Simulation summary

- Hg7S2Se5 in R3m: MACE-MPA-0 (machine-learned potential) (remark: without LO-TO splitting) highest phonon wavenumber at q = 0 (without LO–TO splitting) 243 cm⁻¹
- TiFeCoNi in Pmm2: DFT (r2SCAN) (remark: doubtful: it includes the strain energy of another functional's geometry) formation energy -0.18 eV per atom
- NbCrP8 in C2: TPSS density of states within about 0.2 eV of the Fermi energy 0.270 states/eV per atom
- Co3Ag2Cu in P3m1: PET-OMat-S (machine-learned potential) formation energy 0.26 eV per atom
- SrCaF4 in P4/mmm: DFT (PBEsol) (remark: without LO-TO splitting) highest phonon wavenumber at q = 0 (without LO–TO splitting) 372 cm⁻¹
- PdCoSi in P-62m: DFT (PBEsol) (remark: doubtful: it includes the strain energy of another functional's geometry) formation energy -0.55 eV per atom
- BaVSe3 in P6_3/mmc, spins ferromagnetic: DFT-LDA volume per atom 23.1 Å3/atom [lab value: BaVSe3 (P63/mmc): volume 24.87 Å³/atom (diffraction)]
- niobium ditelluride in R3m: rVV10 softest optical mode frequency at q = 0 (negative if unstable) 91.68 cm⁻¹
- GaSbCl3I3 in P3: r2SCAN+D3(BJ) calculated E_g 2.01 eV
- EuGd2F8 in C2/m: PBE+U unit cell dimension a 7.087 Å, lattice parameter b 10.53 Å, c lattice constant 4.325 Å, conventional unit-cell parameter β 101.8 deg
- TaNbVC2 in R3m, +2.25% uniaxial strain along [0001]: DFT (PBE) volume per atom 12.2 Å3/atom
- Ga4TeSe2S in P3m1: DFT-LDA softest optical mode frequency at q = 0 (negative if unstable) 13.67 cm⁻¹
- HfZrTi2Si4 in Pmmm: DFT (PBEsol) density of states within about 0.2 eV of the Fermi energy 0.532 states/eV per atom
- Co5Ni in P2/m: WC calculated E_g 0.00 eV
- lead zirconium oxide in P4mm, +1.2% biaxial strain in the (100) plane: DFT (PBEsol) volume per atom 14.6 Å3/atom [lab value: unstrained PbZrO3 (Pbam): volume 14.27 Å³/atom (100 K, diffraction)]
- CoNiGeSi in P21, -1.5% biaxial strain in the (100) plane: DFT (PBE) maximum first-shell bond length around germanium 2.907 Å, perpendicular strain ε_⊥ along the (100) normal 1.637 %
- BaSrZr2O6 in P4/mmm: revPBE (remark: doubtful) direction-averaged hole mass m_h (harmonic mean) 1.288 m₀
- NbW2Mo3S6Se6 in P-62m, +3% uniaxial strain along [0001]: rev-vdW-DF2 unit cell dimension a 5.648 Å, c lattice constant 12.91 Å, ρ 6.586 g cm⁻³, average nearest-neighbor distance ⟨d_NN⟩ 2.482 Å, minimum distance from W to its nearest neighbors 2.426 Å, maximum first-shell bond length around tungsten 2.426 Å
- ferroelectric orthorhombic hafnium dioxide: DFT (PBEsol) direction-averaged hole mass m_h (harmonic mean) 1.909 m₀
- NaNdS2 in R-3m, -0.5% biaxial strain in the (0001) plane: DFT (PBE) unit cell dimension a 4.110 Å, c lattice constant 19.97 Å, ρ 3.946 g cm⁻³, average nearest-neighbor distance ⟨d_NN⟩ 2.862 Å, minimum distance from Nd to its nearest neighbors 2.823 Å, maximum first-shell bond length around neodymium 2.823 Å [lab value: unstrained NaNdS2 (α-NaFeO2 type, R-3m): a = 4.1, c = 19.9 Å (X-ray diffraction)]
- Ti4AlC2As in P-6m2, +3% uniaxial strain along [1-100]: DFT (PBEsol) volume per atom 13.4 Å3/atom
- InGaO2 in Cmmm: vdW-DF-cx density of states within about 0.2 eV of the Fermi energy 0.112 states/eV per atom
- PbAs2CSe5 in P3m1: PET-OMat-S (machine-learned potential) (remark: doubtful: it includes the strain energy of another functional's geometry) formation energy 0.39 eV per atom
- Ge9C in Imm2: PET-OMat-S (machine-learned potential) isotropic shear modulus μ (Hill approximation) 48.40 GPa, VRH Young's modulus 116.4 GPa